With DFT (r2SCAN), we obtain for La₃AuGa₂ (space group No. 123) an electronic DOS in a window of about ±0.4 eV centered on the Fermi energy of 0.766 states/eV per atom.
With hybrid DFT (HSE06), we obtain for Ta₂Pd (space group No. 69) (remark: without LO-TO splitting) a highest optical phonon frequency at Γ of 176 1/cm.
Calculations on FeCo2Pt6Ni3 (space group C2/m) with DFT-PBEsol yield a total magnetic moment per atom of 1.0 μB/atom.
With r2SCAN+D3(BJ), we obtain for In₄SeS₃ (space group No. 8) (biaxial ε∥ = -0.5%, (100) plane) a computed bandgap energy of 1.2 eV.
With optB88-vdW, we obtain for HfZr₂Cu (space group No. 123) (biaxial ε∥ = +1.6%, (001) plane) a volume per atom of 20 Å³/atom.
Calculations on dizirconium carbide (Zr₂C) (space group No. 164) with DFT (LDA) yield an electronic DOS in a window of about ±0.2 eV centered on the Fermi energy of 0.733 states/eV per atom.
Calculations on ZnZrIrNi (space group No. 216) (keeping the MgZrIrNi lattice) with DFT-PBEsol yield an electronic DOS in a window of about ±0.2 eV centered on the Fermi energy of 0.654 states/eV per atom and an average Fermi velocity of 4.226 10⁵ m/s.
With DFT-PBEsol, we obtain for Zr₃TiPb₂O₄ (space group No. 38) a total magnetic moment per atom of 0.1 μB/atom.
With vdW-DF3-opt1, we obtain for MgAu2ZnGa (space group P3m1) an electronic DOS in a window of about ±0.2 eV centered on the Fermi energy of 0.250 states/eV per atom.
With DFT-PBEsol, we obtain for La2YO3 (space group P-3m1) (-1.2% biaxial strain in the (0001) plane) a volume per atom of 15 Å³/atom.
With DFT (r2SCAN), we obtain for Tl₂ZrCl₄IBr (space group No. 8) ((001)-plane biaxial strain: +4.5%, cell clamped out of plane) an elastic strain energy of 11.14 meV per atom and a mean in-plane stress (negative in compression) of 1.038 GPa.
Calculations on WCo₄Al₃ (space group No. 139) (keeping the WRu₄Al₃ lattice) with DFT (r2SCAN) yield an electronic DOS in a window of about ±0.2 eV centered on the Fermi energy of 0.334 states/eV per atom, an electron spin polarization in an energy window around EF of 51.95 % and a maximum atom-resolved spin moment of 1.009 μ_B.
With HSE06+D3(BJ), we obtain for NBrCl (space group No. 2) a volume per atom of 28 Å³/atom.
With hybrid DFT (HSE06), we obtain for infinite-layer CaCuO₂ (ε_[100] = -2%, uniaxial) a lowest zone-center optical phonon frequency (negative if imaginary) of 148.5 1/cm.
Calculations on La2AgAuIn2Ga4 (space group C2) with LDA+SOC yield an electronic DOS in a window of about ±0.2 eV centered on the Fermi energy of 0.321 states/eV per atom.
Calculations on Ga₃BP₄ (space group No. 160) with AM05 yield a computed minimum direct band gap of 0.820 eV.
With MACE-MPA-0 (machine-learned potential), we obtain for lutetium pyrosilicate (Lu₂Si₂O₇) (space group No. 227) a volume per atom of 10 Å³/atom. When Lu2Si2O7 (C2/m) is measured, the volume is 12.51 Å³/atom (293 K, diffraction).
With MS2, we obtain for CaZnSn (space group No. 129) (remark: doubtful: it includes the strain energy of another functional's geometry) a formation enthalpy of -0.5 eV/atom.
With DFT-PBEsol, we obtain for Li2TeF6 (space group P-31m) a C13 of 41.94 GPa, a C33 of 96.32 GPa, a C44 of 41.90 GPa, a Poisson's ratio (Hill) of 0.263, a polycrystalline longitudinal sound velocity of 4.880 km s⁻¹ and a polycrystalline shear wave velocity of 2.767 km s⁻¹.
Calculations on ZrPd₆Pt₂ (space group No. 71) with r2SCAN+SOC yield a formation enthalpy of -0.5 eV/atom.
With r2SCAN0, we obtain for Hg₅SeTe₄ (space group No. 44) (keeping the Cd₅SeTe₄ lattice) a computed bandgap energy of 0.4 eV.
With optB86b-vdW, we obtain for NbWMo3 (space group Cmcm) (remark: doubtful: it includes the strain energy of another functional's geometry) an energy relative to the composition-weighted average of W₂Mo₃ and Nb₂Mo₃ in their I4/mmm forms of -17.15 meV per atom.
Calculations on Mn₂FeMoO₆ (space group No. 146) with DFT-PBEsol (remark: doubtful) yield a formation enthalpy of -1.6 eV/atom.
With DFT (LDA), we obtain for KIrS2 (space group R3m) (+1.5% uniaxial strain along [0001]) a lowest zone-center optical phonon frequency (negative if imaginary) of 115.1 1/cm.